DFT results

Within DFT-PBE, rhombohedral strontium nitride chloride (R-3m, No. 166) ((0001) biaxial strain, ε = -1.5%) is found to have a lowest zone-center optical phonon frequency (negative if imaginary) of 104.0 cm^-1.

triclinic Ge2HfSiN4O2 (P1, No. 1) (uniaxial strain ε = +2% along [010]) was studied in PET-OMAD-S (machine-learned potential), where its atomic volume equals 14.8 Å^3/atom.

hexagonal Sc5AlN6 (P-6m2, No. 187) was studied in DFT-PBEsol, where its atomic volume equals 12.7 Å^3/atom.

Sb (Pm-3m) (at 0.5 GPa) was studied in RPBE, where its calculated bandgap energy equals 0.00 eV. As measured, Sb (amorphous) at ambient pressure has a band gap of 0.1 eV.

Within DFT-PBE, hexagonal Sc2PdO3S (P-6m2, No. 187) (remark: doubtful: it includes the strain energy of another functional's geometry) is found to have an E_f of -2.00 eV/atom.

hexagonal SbBN2 (P-6m2, No. 187) was studied in rev-vdW-DF2, where its E_f equals 1.50 eV/atom.

tetragonal Pb2SnTiO6 (P4mm, No. 99) was studied in DFT-PBEsol, where its atomic volume equals 13.2 Å^3/atom.

Within PET-OMAD-S (machine-learned potential), rhombohedral TlNaCl2 (R-3m, No. 166) (lattice parameters set to KNaCl2 values) is found to have a lowest zone-center optical phonon frequency (negative if imaginary) of 62.94 cm^-1.

Within PBE+D3(BJ), rhombohedral indium monoselenide (R3m, No. 160) ((0001) biaxial strain, ε = +1.5%) is found to have an atomic volume of 29.5 Å^3/atom.

Within DFT (LDA), baddeleyite titanium dioxide is found to have an electron effective mass of 1.83 m₀. As measured, TiO2 (anatase, I41/amd) has an electron mass of 1 m_e (smallest effective mass, slightly oxygen-deficient).

CaF2 (Pnma) (-1% uniaxial strain along [010]) was studied in DFT-r2SCAN, where its harmonic mean of the directional hole effective masses equals 2.265 m₀, its E_strained − E_unstrained equals 0.564 meV per atom and its uniaxial stress (+ tensile, − compressive) equals -1.074 GPa.

tetragonal Ca2ZrNbO6 (I4/m, No. 87) was studied in DFT-PBE, where its E_f equals -2.98 eV/atom.

Within DFT (LDA), tetragonal Sr2VPtO6 (P4/mmm, No. 123) is found to have a magnetization M of 0.00 μB/atom.

monoclinic MgZn4O5 (Cm, No. 8) ((100) biaxial strain, ε = -3.6%) was studied in DFT-PBE (remark: doubtful: the differences between the cells may be largely numerical noise or rounding), where its harmonic mean of the directional hole effective masses equals 0.538 m₀.

Within rev-vdW-DF2, 1T-chromium ditelluride is found to have a magnetization M of 0.81 μB/atom. Measurements on it find a saturation moment per atom of 0.5667 μB.

h-tungsten(VI) oxide (P6/mmm, No. 191) (+1.5% shear, axes [11-20] and [1-100]) was studied in DFT-PBE, where its E_strained − E_unstrained equals 1.535 meV per atom and its shear component of the stress tensor equals 2.136 GPa.

trigonal SrMn2As2 (P-3m1, No. 164) was studied in DFT-PBEsol (remark: doubtful), where its mean density of states in a window of roughly ±0.2 eV centred on E_F equals 0.263 states/eV per atom.

monoclinic SnGe2SiO8 (C2/m, No. 12) (+1% equibiaxial strain in (001), other strain components zero) was studied in DFT-r2SCAN, where its harmonic mean of the directional hole effective masses equals 1.414 m₀, its E_strained − E_unstrained equals 3.192 meV per atom and its mean in-plane stress σ_∥ (positive = tensile) equals 5.945 GPa.

Within DFT-r2SCAN, PbZrO3 (Amm2) (+1.6% biaxial strain in the (010) plane) is found to have an electron effective mass of 0.37 m₀.

Within DFT-HSE06, trigonal Zn6SeS2Te3 (P31m, No. 157) is found to have a calculated bandgap energy of 1.28 eV.

cubic Mg3Pd3As4 (P-43m, No. 215) was studied in MACE-MPA-0 (machine-learned potential), where its atomic volume equals 21.5 Å^3/atom.

Within DFT-PBEsol, TaMoC2 (P4/mmm) (on the lattice of ZrTaC2) is found to have a mean density of states in a window of roughly ±0.2 eV centred on E_F of 0.522 states/eV per atom, a ⟨v_F⟩ of 6.236 10⁵ m/s, a Hill-averaged shear modulus G_H of 156.3 GPa, an E_Hill of 378.0 GPa, a C11 of 413.1 GPa and a C12 of 133.3 GPa.

Within DFT-PBEsol, orthorhombic NiWSi4 (F222, No. 22) is found to have a mean density of states in a window of roughly ±0.2 eV centred on E_F of 0.685 states/eV per atom.

Within MACE-MPA-0 (machine-learned potential), monoclinic Ti4AlSi3 (Pm, No. 6) ((010) biaxial strain, ε = -1.6%) is found to have an E_strained − E_unstrained of 6.069 meV per atom and a mean in-plane stress σ_∥ (positive = tensile) of -4.117 GPa.

LiH (Fm-3m) was studied in DFT-PBE, where its ε_s equals 14.9. In the lab, LiH (Fm-3m) shows a static permittivity of 12.9.

Within AM05, monoclinic sodium nickel oxide (P2_1/c, No. 14) (remark: doubtful) is found to have a mean density of states in a window of roughly ±0.2 eV centred on E_F of 0.286 states/eV per atom and a spin polarisation near the Fermi level of 92.35 %.

Al3P2As (P3m1) (+1% uniaxial strain along [0001]) was studied in DFT-PBE (remark: without LO-TO splitting), where its highest Γ-point phonon frequency equals 450 cm^-1.

Within PET-OMat-S (machine-learned potential), cubic lead selenide (Fm-3m, No. 225) (at 4 gigapascals) is found to have an atomic volume of 27.9 Å^3/atom. Experiment gives PbSe (Fm-3m) at ambient pressure a volume of 28.67 Å³/atom (298 K, diffraction).

CsCl-type thallium(I) bromide was studied in MACE-MPA-0 (machine-learned potential), where its atomic volume equals 34.1 Å^3/atom. Experiment gives it a volume of 31.52 Å³/atom (diffraction).

Within PBE0@PBE, monoclinic In3GaTeSe3 (Pm, No. 6) ((001) biaxial strain, ε = -0.75%) is found to have a calculated direct gap E_g,dir of 1.696 eV.

nickeline (nickel arsenide) (P6_3/mmc, No. 194) was studied in DFT-PBEsol, where its length of lattice vector a equals 3.601 Å, its c equals 4.946 Å, its crystallographic density D_x equals 7.989 g/cm^3, its average distance from each atom to its closest neighbor equals 2.419 Å, its d_min(Ni–first shell) equals 2.419 Å and its first-shell Ni bond distance (max.) equals 2.473 Å. As measured, NiAs (P63/mmc) has a = 3.619, c = 5.034 Å (NiAs type, 298 K) and a density of 7.776 g/cm³ (niccolite, 298 K, X-ray diffraction).

Within WC, CoAl (R-3m) is found to have a mean density of states in a window of roughly ±0.2 eV centred on E_F of 0.924 states/eV per atom, a ⟨v_F⟩ of 3.282 10⁵ m/s, a spin polarisation near the Fermi level of -40.43 % and a maximum local spin moment of 0.701 Bohr magnetons.